Simulation summary

r²SCAN run on In2Si2O7 (space group Fd-3m), Cd substituting for Si, 1 in 8 finished: M_tot per cell = 2 μ_B, max. atomic spin moment ms = 0.207 μ_B
HSE06 run on ThFeH6 (thorium iron hydride) (space group R-3m), neutral Fe-on-Th antisite, 32-atom host supercell finished: calculated width of the largest electronic gap close to EF = 2.300 eV, calculated energy gap between occupied and unoccupied states = 2.300 eV, M_tot per cell = 4 μ_B, max. atomic spin moment ms = 3.508 μ_B
MACE-MPA-0 (machine-learned potential) run on V8Ni (space group I4/mmm) finished: bulk elastic modulus = 193 GPa
HSE06 run on Sr2Pt3AgSn4 intermetallic (space group P-4m2), Ni dopant on a Pt site (4-fold site), 1 out of 12 finished: substitution energy = 1.3 eV
r2SCAN+SOC run on Mg5Rh6Cu (space group Immm), (001) surface, 6.5 Å film finished: average DOS within approximately ±0.2 eV of the Fermi level = 1.172 states/eV per atom
LDA run on Hg4SSe3 (space group P3m1), Sb dopant on a S site, 1 out of 4 (remark: doubtful: it includes the strain energy of another functional's geometry) finished: substitution energy = 1.6 eV
HSE06 run on Au7CdInGa2 intermetallic (space group C2) (remark: doubtful: the cell and its end members may not have kept one structure) finished: E_mix (ref. Au7In2Ga2 and Au7Cd2Ga2, both C2/m) = 1.959 meV/atom
PBEsol run on europium hydride bromide(100) (space group P4/nmm), thickness t = 6.1 Å finished: calculated band gap = 0.3 eV
HSE06 run on kesterite CZGeS (space group I-4), Ru dopant on a Zn site, 1 out of 4 (remark: doubtful: the run may have ended in a false, metastable or unconverged electronic or spin state) finished: calculated width of the largest electronic gap close to EF = 0.664 eV, calculated energy gap between occupied and unoccupied states = 0.000 eV [observed: undoped Cu2ZnGeS4 (I-4): band gap 2.11 eV (10 K, optical transmission)]
PBEsol run on Ir3Se2Te4(110) (space group C2/m), thickness t = 11.6 Å finished: work function = 5.0 eV
PBEsol run on CaRh2Ge2 (calcium rhodium germanide) (space group P4/nmm), (100) slab, thickness t = 4.2 Å finished: average DOS within approximately ±0.2 eV of the Fermi level = 0.556 states/eV per atom
r²SCAN run on Mg2Pd9In intermetallic (space group P4/mmm), neutral Mg vacancy, pure-element reservoirs, 24-atom supercell finished: defect formation enthalpy ΔHf = 3.2 eV
HSE06 run on AuBi intermetallic (space group P6_3/mmc) (remark: doubtful: it includes the strain energy of another functional's geometry) finished: E_f = 0.0 eV/atom
HSE06 run on Si2CSn (space group Fmm2) finished: calculated band gap = 0.5 eV
PBEsol run on Ti3VCN3 (space group R3m), (11-20) surface, 5.9 Å film finished: E_surf = 3.1 J m⁻²
r²SCAN run on BaZn2AlGa4 intermetallic (space group Immm) finished: average DOS within approximately ±0.4 eV of the Fermi level = 0.253 states/eV per atom
PBEsol run on Y3Cu2In3 intermetallic (space group P-62m), (10-10) slab, thickness t = 19.4 Å finished: work function = 3.5 eV
r²SCAN run on Ti3Cu4Si2 (titanium copper silicide) (space group P-62m), (10-10) slab, thickness t = 20.9 Å finished: work function = 3.6 eV
r²SCAN run on Ti3InS6 (titanium indium sulfide) (space group R-3) finished: average DOS within approximately ±0.4 eV of the Fermi level = 0.395 states/eV per atom
r²SCAN run on Cs3RbLi2Sb2 (cesium rubidium lithium antimonide) (space group Pm) finished: threshold energy for strong absorption (10 per micrometer) = 2.062 eV, reflectivity R(λ = 589 nm) = 32.16 %, real part of the complex refractive index at 589 nm = 3.520, extinction coefficient κ (λ = 589 nm) = 0.570, real part of the complex refractive index at 193 nm = 1.029, extinction coefficient κ (λ = 193 nm) = 0.907
GAM run on Cu3Co2Pt4 (space group C2/m) finished: net spin moment = 0.6 μ_B/atom
MACE-MPA-0 (machine-learned potential) run on ScInN2 (space group P3m1) finished: E_f = -0.8 eV/atom
LDA run on Ba2MgAu intermetallic, thin (110)-oriented layer, ≈8-Å-thick layer with the outermost Au substituted by Ag, indices in the ordered crystal's lattice basis finished: calculated band gap = 0.0 eV
PBEsol run on Sc4Pt2AgZn intermetallic (space group R-3m), (11-20) slab, thickness t = 11.6 Å finished: average DOS within approximately ±0.2 eV of the Fermi level = 0.736 states/eV per atom